formula; space group; case; method; remark; result; observed
monoclinic BCl3IK; P2_1; -; DFT (r2SCAN); -; "self-trapping energy for holes 1.16 eV; energy of the self-trapped hole level above the valence band maximum 2.56 eV"; -
hexagonal Al4ErLa; P6/mmm; -; DFT (r2SCAN); 4f moments left out; magnetization M 0.00 Bohr magnetons per atom; -
SH-functionalized Si surface made up of F-Si-Si-SH dimers; -; -; DFT (PBE); -; "steric and strain contribution to the energy 0.09 eV per dimer; ionization potential (IP) 5.42 eV"; -
δ′-niobium nitride; -; -; DFT (PBE); -; cell volume per atom 10.7 A^3/atom; volume = 10.55 Å³/atom (diffraction)
orthorhombic BiLiRh; Pnma; -; r2SCAN+rVV10; -; "ρ_calc 9.08 g/cm^3; energy above the convex hull of competing phases 88 meV per atom; cohesive energy 3.64 eV per atom; DOS at EF 0.52 per eV per atom"; -
cubic In2LiPd; Fm-3m; -; r2SCAN+rVV10; -; cell volume per atom 17.3 A^3/atom; -
trigonal CaErF6Na; P3; element: Na, temperature: 600, vacancies: 2; PET-OMat corrected by r2SCAN, by classical dynamics; perhaps an upper limit; log₁₀ D*(Na) (value or upper bound, 600 K, 2% Na vacancies, MD with a DFT-corrected MLIP) -5.56 cm²/s; -
orthorhombic ClO2SrY; Cmcm; -; r2SCAN+rVV10; -; cell volume per atom 20.1 A^3/atom; -
GaP doped to 10^15.5 cm⁻³ with zinc and grown at 600 °C with the anion chemical potential a fraction 0.7 of the way from the anion-poor to the anion-rich limit; -; -; VASP (PBEsol); in holes, at the solubility limit; doping limit in cm⁻³ (log10) 19.57; -
triclinic Cd2Cl6Hg; P-1; -; r2SCAN+D4, averaged at 300 K; -; average hole effective mass 3.12 m0; -
tetragonal Ni2Pb2ScZr; P-4m2; -; DFT (r2SCAN); -; cell volume per atom 20.0 A^3/atom; -
orthorhombic BaSi5Yb4; Cmcm; -; r2SCAN+rVV10; -; "ρ_calc 6.93 g/cm^3; energy above the convex hull of competing phases 29 meV per atom; cohesive energy 4.22 eV per atom; DOS at EF 0.84 per eV per atom"; -
monoclinic indium sulfide bromide; P2_1/m; -; r2SCAN+rVV10; -; cell volume per atom 26.3 A^3/atom; -
tetragonal AgTe2Y; P-42_1m; -; hybrid DFT (HSE06); -; computed bandgap energy 1.45 eV; -
rhombohedral potassium iodate; R3c; -; DD-RSH-CAM with spin-orbit coupling; -; computed bandgap energy 5.45 eV; KIO3 (P1): optical gap = 4.02 eV (single crystal, 298 K, optical absorption edge)
hexagonal AcAsPd; P6_3/mmc; -; DFT (r2SCAN); -; ΔHf -1.37 eV per atom; -
Si: the Si(001) surface with 1 Ge and 3 O added, and 1 Si removed, structure c1e753; -; -; our DFT code (PBEsol); -; E_rel (start = 0) -0.91 eV; -
tetragonal GaNbO6Sr2; I4/m; -; DFT (r2SCAN); -; cell volume per atom 12.3 A^3/atom; -
hexagonal AlB4Hf; P6/mmm; -; DFT (r2SCAN); -; "ρ_calc 7.48 g/cm^3; cohesive energy 6.26 eV per atom; DOS at EF 0.21 per eV per atom"; -
cubic La2OsZn; Fm-3m; (110) surface; r2SCAN+rVV10; -; work function Φ 2.84 eV; -
monoclinic O6Si2Sn; C2/c; -; r2SCAN+rVV10; -; cell volume per atom 12.0 A^3/atom; -
monoclinic AsI3Zn3; Pm; -; DFT (r2SCAN); -; magnetization M 0.00 Bohr magnetons per atom; -
RhCu2Be2; P4/mmm; -; DFT (r2SCAN); -; magnetization M 0.00 Bohr magnetons per atom; -
fluorite thorium dioxide; -; -; r2SCAN+rVV10; -; computed bandgap energy 4.88 eV; optical gap = 6.0 eV (approximate value)